Formula	Symmetry	System	Functional	Remark	Result	measured
Pb$_{2}$AuNi	#164	-	HSE06	without LO-TO splitting	ω$_{max}$(Γ) 197 cm-1	-
kotulskite (PdTe)	P63/mmc	+2.4% uniaxial strain along [1-100], other dimensions held	r2SCAN+rVV10	-	DOS within ~0.2 eV of E$_{F}$ 0.516 states/eV per atom; energy relative to the unstrained structure 5.140 meV atom⁻¹; σ$_{uniaxial}$ (tensile > 0) 3.154 GPa	-
Ti$_{6}$CN$_{5}$	#187	-	PBEsol+DMFT	-	largest screened d-shell local moment in the paramagnetic phase 0.225 μB; largest instantaneous d-electron local moment 1.474 μB; quasiparticle mass enhancement factor m*/m$_{b}$ 1.267	-
ordered MgSe$_{0.5}$Te$_{0.5}$	#166	-	HSE06	without LO-TO splitting	ω$_{max}$(Γ) 308 cm-1	-
GaLi$_{2}$	#63	-	r²SCAN	-	cell volume per atom 15 A^3/atom	volume = 15.83 Å³/atom (diffraction)
Mg6AuZn	I4/mmm	-	PET-OMat-S (machine-learned potential)	-	min. optical phonon freq. at Γ (imag. as negative) 44.74 cm-1	-
Zr$_{4}$B$_{2}$TeSe	#187	on the lattice of Zr4C2TeSe	PBEsol	-	DOS within ~0.2 eV of E$_{F}$ 0.515 states/eV per atom	-
SrLi$_{4}$Sb$_{2}$	#166	-	PBEsol	-	hole eff. mass (directional harmonic avg.) 0.286 m_0; arithmetic mean of the Voigt and Reuss shear moduli 26.81 GPa; Young's modulus (Voigt–Reuss–Hill average) 63.00 GPa; C$_{11}$ 79.89 GPa; C$_{12}$ 13.45 GPa	-
FeRe$_{2}$MnB$_{4}$	#6	-	PBEsol	-	theoretical E$_{g}$ 0.0 eV	-
ordered In$_{0.2}$Al$_{0.8}$P	#119	-	PBEsol	-	formation energy from the elements -0.5 eV per atom	-
BiBa$_{4}$Te$_{2}$Br	#139	-	PET-OMat-S (machine-learned potential)	-	cell volume per atom 44 A^3/atom	-
CsRb3Tl2Ag2Te4	Pm	-	PBEsol	-	bulk elastic modulus 19 GPa	-
Ga$_{2}$Ir$_{2}$Gd	#139	+2% uniaxial strain along [001], other dimensions held	PET-OMat-S (machine-learned potential)	without LO-TO splitting	ω$_{max}$(Γ) 248 cm-1	-
Zn$_{2}$Pb$_{3}$Se$_{5}$	#160	on the lattice of Pb3Zn2S5	optB88-vdW+U	-	theoretical smallest direct gap 0.641 eV	-
OsNb$_{11}$	#71	at 6 GPa	r2SCAN+SOC	-	cell volume per atom 17 A^3/atom	-
Sc6TaNbO2	Fm-3m	-	SevenNet-0 (machine-learned potential)	-	min. optical phonon freq. at Γ (imag. as negative) -155.4 cm-1	-
GaIn$_{3}$YN$_{5}$	#160	-	SOGGA	doubtful: the gap is so narrow that the bands may be inverted	hole eff. mass (directional harmonic avg.) 0.424 m_0	-
PtFrF$_{6}$	#166	-	SCAN	-	DOS within ~0.2 eV of E$_{F}$ 1.635 states/eV per atom	-
Y$_{4}$TeSe$_{3}$At$_{4}$	#8	-	rev-vdW-DF2	-	cell volume per atom 36 A^3/atom	-
InScY$_{2}$N$_{4}$	#65	-2% uniaxial strain along [010]	PBEsol	-	energy relative to the unstrained structure 4.328 meV atom⁻¹; σ$_{uniaxial}$ (tensile > 0) -5.272 GPa	-
ordered Na$_{1.75}$Li$_{0.25}$S	#6	-	HSE06	-	ρ 2.024 g/cm³; ⟨d$_{NN}$⟩ 2.714 Å; unit-cell parameter a 7.054 Å; b-axis lattice constant 4.240 Å; c-axis length 8.125 Å; β angle of the conventional unit cell 91.34 degrees	-
InHfSc$_{2}$C	#123	-	MACE-MPA-0 (machine-learned potential)	-	bulk elastic modulus 113 GPa	-
InPO$_{4}$	#82	-	PBEsol	-	ρ 3.376 g/cm³; ⟨d$_{NN}$⟩ 1.628 Å; unit-cell parameter a 5.199 Å; c-axis length 7.635 Å; mean distance d$_{avg}$ of the 4 nearest atoms from the In site 2.028 Å	InPO4 (orthorhombic, Cmcm): density = 4.828 g/cm³
Mg$_{2}$Sr$_{2}$BaO$_{5}$	#12	-	r2SCAN+D3(BJ)-ATM	-	average ε$_{∞}$ 3.655; orientationally averaged refractive index in the long-wavelength limit 1.912	-